Simulation summary

PBE+U run on Mo3Ni2O8 (space group No. 186) finished: magnetic moment = 0.00 μB/atom
HSEsol run on CsNO3 (space group No. 144) finished: lattice constant a = 10.801 Å, lattice constant c = 7.648 Å [measured: a = 10.95, c = 7.8 Å (diffraction)]
PET-OMat (a learned potential that was trained on PBE), at its own relaxed structure and not DFT's run on L10 PtFe (space group No. 123) finished: volume = 14.0 Å³/atom [measured: volume 13.80 Å³/atom (diffraction)]
r2SCANh run on Nb2Sr2O7 (space group No. 36) finished: theoretical least direct gap = 4.24 eV [measured: band gap 3.9 eV (layered perovskite)]
LDA run on CdTe (remark: without LO-TO splitting) finished: highest zone-center phonon = 148 cm-1 [measured: highest zone-centre phonon 141 cm⁻¹ (Raman scattering)]
B3LYP run on spinel MnCr2S4 (space group Fd-3m) finished: Debye temperature = 408 K
LDA run on rock-salt RbF (space group Fm-3m) finished: electronic permittivity = 2.23 [measured: electronic permittivity 1.93 (NaCl structure, 290 K)]
r²SCAN run on fluorite CdF2 (space group Fm-3m) finished: formation energy = -2.50 eV/atom [measured: formation enthalpy -700 kJ/mol (298 K, thermochemical tables)]